crystal, space group, case, functional, remark, result, experiment
Rb2AgIrCl6, Fm-3m, "gap: HSE06, wavelength: 589, thickness: 500", "an independent-particle absorption spectrum with spin-orbit coupling (PBE, with HSE06's shift)", -, "calculated SOC-included offset of the absorption edge above Eg 0.67 eV; difference in optical absorption threshold between polarizations including spin-orbit interaction 0.00 eV; absorption coefficient at 589 nm with SOC 0.01 per μm; upper limit of solar power conversion efficiency (PCE) for a 500 nm film with SOC included 7.8 %; refractive index n at 589 nm (with SOC) 2.16; Δn (589 nm, with SOC) 0.000", -
BaHgAsF, P4/nmm, -, r2SCAN, -, enthalpy of formation -1.91 eV/atom, -
monoclinic SrBe2F6, P2, -, r2SCAN, -, ρ_calc 3.23 g/cm3; decomposition energy (negative if stable) 55 meV/atom; E_coh 5.36 eV/atom, -
monoclinic RbCuBr4, P2_1/c, -, r²SCAN+rVV10, -, net magnetic moment μ 0.00 μB/atom, -
monoclinic LiMgFeF6, Pc, -, r²SCAN+U, -, enthalpy of formation -3.14 eV/atom, -
NaLaS2, I41/amd, -, HSE06, -, calculated band-gap energy 3.26 eV, -
monoclinic BiMoI4Br2, C2, -, r²SCAN+rVV10, -, ferromagnetic stabilization energy relative to the lowest competing magnetic order -11 meV per magnetic atom, -
cubic perovskite rubidium nickel fluoride, -, -, r2SCAN, -, ρ_calc 4.95 g/cm3; decomposition energy (negative if stable) -25 meV/atom; E_coh 4.22 eV/atom, "RbNiF3 (6H, P63/mmc): density 4.74 g/cm³ (powder, X-ray density, X-ray diffraction)"
tetragonal ZrTa2V6, I4_1/amd, -, r2SCAN, -, shear modulus μ 21 GPa; E-modulus 61 GPa, -
orthorhombic CeNb3O9, Pmmm, -, r2SCAN, the magnetic order is undecided, net magnetic moment μ 0.00 μB/atom, -
defect chalcopyrite zinc aluminum telluride, -, -, r2SCAN, -, calculated band-gap energy 2.15 eV, -
Rb2MnF6, Fm-3m, -, PBE, -, enthalpy of formation -2.71 eV/atom, -
Na2BaMg2Ge2, R-3m, -, PBE, -, ρ_calc 3.36 g/cm3; E_coh 2.32 eV/atom; density of states at the Fermi level 0.07 per eV per atom, -
tetragonal Ag2HgI4 (silver tetraiodomercurate), I-4, -, r²SCAN+rVV10, -, calculated direct gap Eg^dir 1.54 eV, "Ag2HgI4 (I-4): band gap 2.45 eV (nanostructure, diffuse reflectance)"
hexagonal U2Nb, P6/mmm, -, r2SCAN, -, enthalpy of formation 0.01 eV/atom, -
rhombohedral Ho(OH)3 (holmium hydroxide), R3, -, r²SCAN+rVV10, 4f moments left out, net magnetic moment μ 0.00 μB/atom, "Ho(OH)3 (P63/m): saturation moment per atom 1.086 μB (single crystal, along c, saturation magnetization in fields up to 14 kG)"